When MgGeN2 (I-42d) (-1.2% biaxial strain parallel to (110)) is calculated with M06-SX, the calculated direct band gap is 4.525 eV. In experiments on MgGeN2 (Pna21), the band gap is 4.28 eV (film, optical transmittance). We ran hybrid DFT (HSE06) on BaZn2AlGe (Fmm2) and found that its atomic volume is 22.3 Å^3/atom. When TaMoW2 (Fm-3m) is calculated with rSCAN (remark: doubtful), the DOS near E_F (about ±0.2 eV) is 0.368 states/eV per atom. When AgNCO (Cmcm) is calculated with vdW-DF2 (remark: doubtful: it relaxed to a cell whose proportions differ from the given one's by over 8%), the formation energy is 0.20 eV per atom. When VFe2Ni9 (Immm) is calculated with DFT (r2SCAN) (remark: doubtful), the average bond length from Fe to its 12 closest atoms is 2.489 Å. We ran DFT (r2SCAN) on HfPtSi (P63mc) (remark: doubtful) and found that its 300 K lattice-scattering resistivity in the basal plane is 50.90 μΩ cm, its ρ_ph(300 K) along c is 134.1 μΩ cm, its dimensionless electron–phonon coupling λ_el-ph is 0.494 and its electron mean free path at 300 K is 25.01 nm. We ran DFT-PBEsol on CsYTe2 (P-3m1) and found that its lowest zone-centre optic mode frequency (negative when imaginary) is 46.51 1/cm, its average ε_∞ is 6.826, its directionally averaged lattice thermal conductivity κ_L at 300 K is 1.724 W m-1 K-1, its 300 K lattice thermal conductivity (LTC) transverse to the c axis is 1.917 W m-1 K-1, its lattice thermal conductivity in the c direction at 300 K is 1.340 W m-1 K-1 and its average lattice thermal conductivity of the isotopically pure crystal at 300 K is 1.730 W m-1 K-1. When MoIr2 (Cmcm) is calculated with optB88-vdW, the calculated energy gap is 0.00 eV.